Calculated properties

1. NaAlSiO4 in I-4: RPA@r²SCAN formation enthalpy -3.1 eV atom⁻¹; vs observed: NaAlSiO4 (phase not stated): formation enthalpy -2094.7 kJ/mol, or -3.1014 eV/atom (298 K)
2. cubic Ba2BiTaO6 in Fm-3m, No. 225, at 10 GPa: DFT-r2SCAN theoretical smallest valence-to-conduction band gap at the same k-point 2.757 eV; vs observed: Ba2BiTaO6 (R-3): band gap 3.2 eV (film, 40 nm, optical absorption)
3. CaYSe2 in R-3m, +1.5% biaxial strain in the (0001) plane: PET-MAD-S 1.6 (machine-learned potential) mean atomic volume 25 A^3/atom
4. WSnS2Se2 in R3m, No. 160, at 3 GPa: HSE06+D3(BJ) (remark: doubtful) theoretical Eg 0.2 eV
5. Cu4O3 in I41/amd, -2.4% biaxial strain in the (110) plane: PBEsol+DMFT largest long-lived d-shell local moment in the paramagnetic state 0.837 μB, maximum equal-time d-shell moment 0.943 μB
6. YScTl2Se4 in P2/m, No. 10: PET-OMat-S (machine-learned potential) mean atomic volume 28 A^3/atom
7. BaCa3S4 in P4/mmm: MS0 formation enthalpy -2.3 eV atom⁻¹
8. Pt3PdSe8 in P2/m, No. 10: CHGNet 0.3.0 (machine-learned potential) (remark: doubtful: it includes the strain energy of another functional's geometry) E − E(R-3m ordering) 2.441 meV/atom
9. SnZnTe2 in P3m1, No. 156: PET-MAD-S 1.6+D3(BJ) (machine-learned potential) c44 8.37 GPa, isotropic Poisson ratio (VRH) 0.268
10. rhombohedral LAO, +4.5% shear strain between [0001] and [11-20]: DFT-r2SCAN harmonic mean of the directional hole effective masses 1.438 m_0, median of the optical transition energies 9.652 eV, energy relative to the unstrained structure 7.222 meV/atom, shear stress 5.056 GPa
11. CsKTeSe in P3m1: PET-MAD-S 1.6+D3(BJ) (machine-learned potential) mean atomic volume 43 A^3/atom
12. K5AgAs2 in R-3m, No. 166, on the lattice of Rb5AgAs2: DFT-PBEsol incompressibility 11 GPa
13. bronze-phase titania: DFT (LDA) harmonic mean of the directional hole effective masses 3.663 m_0; vs observed: TiO2 (anatase, I41/amd): hole mass 0.8 m_e (298 K)
14. Cr4TiSe8 in P-3m1, No. 164: SevenNet-l3i5 (machine-learned potential) formation enthalpy -0.7 eV atom⁻¹
15. CoPtPd2 in Pmmm, No. 47: EAM (force field) lowest zone-centre optic mode frequency (negative when imaginary) 93.43 cm-1
16. NiCu2Sn4 in R-3m, No. 166, -4.5% biaxial strain in the (0001) plane: DFT-r2SCAN mean atomic volume 19 A^3/atom
17. TlPbGeO3F in P-6m2, at 5 GPa: DFT-HSE06 theoretical Eg 3.0 eV
18. cadmium nitride in P-3m1, No. 164: r²SCAN+D3(BJ)-ATM theoretical Eg 0.0 eV
19. Sc2Ti2BiSb in Cmcm, No. 63: DFT-r2SCAN formation enthalpy -0.6 eV atom⁻¹
20. CeRu2CP in Cmcm, No. 63, +2.25% biaxial strain in the (001) plane, other dimensions held: PET-OMat-S (machine-learned potential) energy relative to the unstrained structure 19.26 meV/atom, mean in-plane stress (negative in compression) 8.621 GPa
21. UCo6Ge6 in P6/mmm, No. 191: DFT-PBEsol mean atomic volume 13 A^3/atom
22. C13H16Ru in P-1, at 8 GPa: r²SCAN0 theoretical Eg 5.0 eV
23. Rb4HfO4 in I-42m: G0W0+BSE binding energy of the first direct exciton 1.180 eV, refractive index at 589 nm including excitonic effects 1.647
24. Ca2MnBiO6 in C2/m, No. 12, -0.8% uniaxial strain along [010]: MACE-MPA-0 (machine-learned potential) energy relative to the unstrained structure 0.459 meV/atom, uniaxial normal stress (compression negative) -1.402 GPa
25. ZnAl4As4S in R3m, No. 160: optB86b-vdW formation enthalpy -0.6 eV atom⁻¹
26. Cu3AuS2 in R32, No. 155: GW (G₀W₀@r²SCAN) (remark: doubtful: the step to a band edge, which was taken from another method's bands, may not hold here) theoretical Eg 1.4 eV
27. Ni4SnSi3 in Cmm2, No. 35, on the lattice of Ni4GeSi3: WC near-Fermi-level density of states (DOS, window half-width ≈ 0.2 eV) 0.281 states/eV per atom
28. moganite (silicon dioxide), +3% uniaxial strain along [100]: BKS (force field) mean atomic volume 12 A^3/atom; vs observed: unstrained SiO2 (C2/c): volume 12.67 Å³/atom (298 K, diffraction)
29. Fe3Cd2B2 in Cmmm, No. 65: MACE-MPA-0 (machine-learned potential) mean atomic volume 12 A^3/atom
30. SnGeAs2 in I-42d, No. 122: OFR2 mean atomic volume 24 A^3/atom
31. V6SnPb in Pm-3, No. 200, on the lattice of V6AlSn: DFT-r2SCAN (remark: doubtful: the cells may be in different spin or electronic states, so their differences needn't come from the stated change) near-Fermi-level density of states (DOS, window half-width ≈ 0.2 eV) 1.343 states/eV per atom, Voigt–Reuss–Hill shear modulus 30.12 GPa, Hill-averaged Young's modulus 86.44 GPa, c11 343.1 GPa, c12 159.8 GPa, c44 11.00 GPa
32. SrTiH4 in R-3m, No. 166: DFT-r2SCAN lowest zone-centre optic mode frequency (negative when imaginary) 126.0 cm-1